compound & symmetry & system & functional & remark & result & measured \\
\hline
cubic CsKAgGaF$_{6}$ & F$\bar{4}$3m, no. 216 & - & WC & - & heat of formation -2.39 eV atom⁻¹ & - \\
Y3Si2I & P-3m1 & (11-20) surface, 4.1 Å film & PBE & - & calculated minimum direct energy gap 0.503 eV & - \\
rutile SnO$_{2}$ & P4$_{2}$/mnm, no. 136 & N replacing O, sublattice concentration 1/16 & PBEsol & - & substitution energy 4.52 eV & - \\
monoclinic ZrTiS$_{2}$Se$_{2}$ & Pm, no. 6 & - & PBE+D3(BJ) & - & DOS near E$_{F}$ (about ±0.4 eV) 0.196 states/eV per atom & - \\
Ga3AlO6 & R3 & neutral O vacancy (site 1 of 2), 40-atom cell, from the pure elements & PBE & doubtful: it includes the strain energy of another functional's geometry & E$_{f}$ 4.93 eV & - \\
trigonal WMoS$_{3}$Se & P3m1, no. 156 & Fe replacing Mo, sublattice concentration 1/4 & r2SCAN+D3(BJ) & - & total spin magnetic moment of the cell 2.067 μB; largest atomic spin magnetic moment 2.429 μB & - \\
rhombohedral Li$_{2}$CdZnP$_{2}$ & R3m, no. 160 & (11$\bar{2}$0) face, t$_{film}$ = 6.3 Å & PBE & - & ionization potential (IP) 4.36 eV & - \\
orthorhombic Al$_{4}$TaNb$_{3}$O$_{16}$ & Immm, no. 71 & - & r2SCAN & - & volume 10.3 Å3/atom & - \\
bcc Sr & - & - & PBE & - & Poisson's ratio (Hill) 0.303 & Sr (α (A1), Fm-3m): Poisson's ratio 0.28 (298 K) \\
K4SeTe & R-3m & - & PBEsol & - & lattice parameter a 5.539 Å; lattice constant c 27.12 Å & - \\
rhombohedral Pd$_{4}$Al$_{3}$Ge & R3, no. 146 & - & r2SCAN & doubtful & DOS near E$_{F}$ (about ±0.4 eV) 0.209 states/eV per atom & - \\
VNiF & R3m & - & PBE & - & DOS near E$_{F}$ (about ±0.2 eV) 0.995 states/eV per atom; average band velocity magnitude at E$_{F}$ 2.501 10⁵ m/s & - \\
orthorhombic SrH$_{4}$O$_{3}$ & Pmc2$_{1}$, no. 26 & 2D sheet, 2-layer-thick film & PBE+D3(BJ) & - & average electron effective mass 0.52 m0 & - \\
B11 TiAg & P4/nmm & - & PET-OMAD-S (machine-learned potential) & - & volume 16.5 Å3/atom & TiAg (P4/mmm): volume 17.17 Å³/atom (diffraction) \\
hexagonal Ga$_{3}$PAs$_{2}$ & P6$_{3}$mc, no. 186 & (10$\bar{1}$0) face, t$_{film}$ = 3.4 Å & PBE+D3 & - & ionization potential (IP) 5.19 eV & - \\
NaBiSe2 & R3m & (11-20) surface, 9.8 Å film & PBE & - & calculated bandgap energy 1.38 eV & - \\
tetragonal TiPt$_{8}$ & I4/mmm, no. 139 & neutral Ti-on-Pt antisite defect (next to 11 Pt and 1 Ti), Pt-rich environment, 27 atoms per supercell & PET-OMat-S (machine-learned potential) & - & E$_{f}$ 1.56 eV & - \\
tetragonal WReO$_{6}$ & P4/mmm, no. 123 & Nb replacing W, sublattice concentration 1/4 & PBEsol & doubtful & substitution energy -0.76 eV & - \\
rhombohedral Ga$_{2}$PAs & R3m, no. 160 & neutral Ga vacancy (next to 1 As and 3 P), 32 atoms per supercell, pure elements as reference & PBEsol & - & E$_{f}$ 3.74 eV & - \\
trigonal Sn$_{2}$S$_{3}$Te & P3m1, no. 156 & Se replacing Te, sublattice concentration 1/4 & PBE+D3(BJ) & - & lattice parameter a 3.730 Å; lattice constant c 12.05 Å; ⟨d⟩ from the doped site to its 3 NNs 2.695 Å; change in cell volume per atom -0.833 % & - \\
TiVO4 & P-421m & - & PET-OMat-S (machine-learned potential) & without LO-TO splitting & highest Γ-point phonon frequency 756 cm-1 & - \\
tetragonal Si$_{2}$GeC & P$\bar{4}$m2, no. 115 & - & GFN1-xTB (tight binding) & - & DOS near E$_{F}$ (about ±0.4 eV) 0.113 states/eV per atom & - \\
cubic Cu$_{4}$I$_{3}$Br & P$\bar{4}$3m, no. 215 & - & PBEsol & - & volume 25.0 Å3/atom & - \\
cubic Si$_{7}$C & P$\bar{4}$3m, no. 215 & - & PBE & doubtful: it includes the strain energy of another functional's geometry & ΔH$_{mix}$ from the Fd$\bar{3}$m end members C and Si 187.3 meV atom⁻¹ & - \\